C18H12ClN3O3 (P-1): theory against experiment

Volume: calculated: rVV10 9.896 Å³/atom; SevenNet-0+D3(BJ) (machine-learned potential) 9.823 Å³/atom; vdW-DF2 10.4 Å³/atom; HSE06+D3 10.25 Å³/atom; r²SCAN+D3(BJ)-ATM 10.02 Å³/atom | experiment: 10.51 Å³/atom (293 K, diffraction)